Within RPBE, In2PSb (P3m1) (remark: doubtful: it includes the strain energy of another functional's geometry) is found to have an E_form of -0.13 eV per atom.

Within PBE+D3(BJ), MoVS2Te2 (P3m1) (+1.5% uniaxial strain along [1-100], other dimensions held) is found to have a magnetization M of 0.12 μB per atom.

LiSrMnF6 (No. 9) was studied in PBE+U, where its mean atomic volume equals 14.2 Å^3/atom.

GaB5N6 (P-62m) (-0.8% biaxial strain in the (11-20) plane) was studied in SevenNet-0+D3(BJ) (machine-learned potential) (remark: doubtful: it relaxed to a cell whose proportions differ from the given one's by over 8%), where its mean atomic volume equals 10.2 Å^3/atom.

AgHgO (No. 123) was studied in SevenNet-0 (machine-learned potential) (remark: without LO-TO splitting), where its top zone-centre optical mode equals 414 cm^-1.

Within PBE, GST124 (GeSb2Te4) (No. 119) is found to have an E_form of 0.01 eV per atom. In the lab, GeSb2Te4 (layered tetradymite-like, R-3m) shows a formation enthalpy of -79.14 kJ/mol (298 K, silver-saturated, extrapolated from 455-505 K, EMF of galvanic cells).

Within r2SCAN, FeCoNi2 (Fm-3m) is found to have an average DOS within approximately ±0.2 eV of the Fermi level of 0.836 states/eV per atom, a ⟨vF⟩ of 3.950 10⁵ m/s, a DOS spin polarization near EF of -68.54 % and a largest on-site spin moment of 3.018 Bohr magnetons.

Sr2TiNbO6 (No. 123) ((100)-plane biaxial strain: +0.8%) was studied in PBE, where its average DOS within approximately ±0.2 eV of the Fermi level equals 0.207 states/eV per atom, its E_strain equals 1.889 meV per atom and its mean in-plane stress σ∥ (positive = tensile) equals 2.809 GPa.

half-Heusler ScAuSn was studied in PBEsol, where its mean atomic volume equals 22.0 Å^3/atom. Measurements on ScAuSn (F-43m) find a volume of 22.04 Å³/atom (diffraction).

PbHfH6 (No. 12) was studied in r2SCAN, where its calculated Eg equals 0.00 eV.

Within PBE, TaMoC2 (P4/mmm) is found to have a mean atomic volume of 10.8 Å^3/atom.

LaFeAl2O6 (No. 123) was studied in MACE-MPA-0 (machine-learned potential) (remark: without LO-TO splitting), where its top zone-centre optical mode equals 791 cm^-1.

Within r2SCAN, ordered Hf0.25Zr0.25Ti0.5Si2 (No. 38) is found to have a mean atomic volume of 15.3 Å^3/atom.

Within MACE-MPA-0 (machine-learned potential), Pt3Ge (No. 12) (6 GPa) is found to have a mean atomic volume of 15.1 Å^3/atom.

Within r2SCAN, TlAg3Se2 (C2/m) is found to have a minimum first-shell distance around Se of 2.600 Å and a first-shell Se bond distance (max.) of 2.759 Å.

Sn5Ge2Si5 (No. 25) was studied in GFN1-xTB (tight binding), where its mean atomic volume equals 26.5 Å^3/atom.

Within PET-OMat-S (machine-learned potential), Ru2IrNiAl4 (No. 166) (remark: without LO-TO splitting) is found to have a top zone-centre optical mode of 355 cm^-1.

ordered AlSe0.5S0.5 (No. 160) (+2.4% biaxial strain in (0001), no Poisson relaxation) was studied in PBE+D3(BJ), where its electron band mass equals 0.49 m_e.

LiTlCrF6 (No. 147) was studied in PBE+U, where its unit cell dimension a equals 5.759 Å and its unit-cell parameter c equals 8.640 Å.

In3As2Sb (No. 119) was studied in PET-OMAD-S (machine-learned potential) (remark: without LO-TO splitting), where its top zone-centre optical mode equals 202 cm^-1.

Within PBE+D3(BJ), GeSi4C7 (P-6) (+2.25% shear strain between [11-20] and [1-100]) is found to have an E_strain of 3.715 meV per atom and a τ_shear of 4.098 GPa.

Within PBEsol, Sn3Si5 (Pmm2) is found to have a VRH shear modulus G of 36.57 GPa, a Hill Young's modulus EH of 92.90 GPa, a polycrystalline Poisson's ratio ν (Hill average) of 0.270, a Vickers hardness (empirical model) of 5.521 GPa, a polycrystalline longitudinal sound velocity of 5.298 km/s and a shear sound speed (polycrystalline) of 2.972 km/s.

CaCdHg6S8 (No. 111) was studied in GLLB-SC, where its electron band mass equals 0.10 m_e.

Within r2SCAN, HfWTi2O8 (No. 44) (-1.6% strain applied along the [010] axis) (remark: doubtful: the average over energy may be far from the value at the Fermi level itself, and can even change the other way) is found to have an average DOS within approximately ±0.4 eV of the Fermi level of 0.283 states/eV per atom and a DOS spin polarization near EF of 72.43 %.

Within rVV10, ordered Cd1.5Mg0.5GeO3 (No. 99) is found to have a density ρ of 5.496 g/cm^3, a mean distance to the closest neighbouring atom of 2.188 Å, a unit cell dimension a of 4.113 Å, a unit-cell parameter c of 10.77 Å and a ⟨d⟩ from the Ge site to its 4 NNs of 2.236 Å.

GaBP2 (No. 160) (+1% strain applied along the [0001] axis) was studied in MACE-MPA-0 (machine-learned potential), where its lowest q = 0 optical phonon frequency ν_opt (minus sign if imaginary) equals 119.3 cm^-1.

Na3Cl2I (No. 164) ((0001)-plane biaxial strain: +2.4%) was studied in PBEsol, where its calculated Eg equals 2.98 eV.

Within revPBE+D3(BJ), RbCuO (No. 139) (initially I4/m) is found to have a mean atomic volume of 21.4 Å^3/atom. As measured, RbCuO (I4/mmm) has a volume of 22.04 Å³/atom (diffraction).

Within HSE06@PBE, SnSi4C5 (P3m1) (+3% uniaxial strain along [1-100], other dimensions held) is found to have a calculated smallest direct gap of 3.420 eV.

Pb2ZrSnO6 (No. 38) ((001)-plane biaxial strain: +1%) was studied in PBEsol (remark: doubtful), where its hole effective mass (harmonic mean over directions) equals 0.662 m_e.

Within r2SCAN, rhombohedral BiFeO3 (R3c) (+1.5% biaxial strain in the (0001) plane) is found to have an ε⊥ (normal to the (0001) plane) of -0.927 %.

Within PBEsol, hexagonal tungsten carbide (No. 187) (lattice fixed to that of WN) is found to have an average DOS within approximately ±0.2 eV of the Fermi level of 0.131 states/eV per atom, a VRH shear modulus G of 315.9 GPa, a Hill Young's modulus EH of 766.9 GPa, an elastic stiffness constant C11 of 827.2 GPa, an elastic stiffness constant C12 of 285.1 GPa and an elastic stiffness constant C13 of 205.4 GPa. When unstrained WC (P-6m2) is measured, the shear modulus is 270 GPa (ceramic, typical value), the C11 is 720 GPa (single crystal, ultrasonic pulse-echo), the C12 is 254 GPa (single crystal, ultrasonic pulse-echo) and the C13 is 267 GPa (single crystal). When unstrained WC (hexagonal, P-6m2) is measured, the Young's modulus is 706 GPa.